DFT results

PET-OMat-S (machine-learned potential) predicts that monoclinic Co4Ni3Si4Ti in #6 has a cell volume per atom of 11 Å^3/atom. SevenNet-0 (machine-learned potential) predicts that monoclinic In6Se7 in #11 (remark: without LO-TO splitting) has a highest-frequency Γ mode without LO–TO splitting of 206 cm-1. DFT-LDA predicts that 3R-NbSe2 (biaxially strained by -4.5% in the (0001) plane) has a D(E) averaged from about 0.2 eV below to about 0.2 eV above EF of 0.854 states/eV per atom and a ⟨vF⟩ of 2.505 10⁵ m/s. PBE+D3(BJ) gives cubic FK in #225 (under uniaxial strain of -1% in the [001] direction) a frequency of the lowest Γ-point optical mode (negative values denote imaginary frequencies) of 179.5 cm-1, an average electronic part of the relative permittivity of 1.989, a polarization-averaged long-wavelength refractive index of 1.410 and a refractive index difference ne − no of 0.000. As measured, unstrained FK (Fm-3m) has an electronic permittivity of 1.86 and a refractive index of 1.352 (single crystal, at 589 nm, 298 K).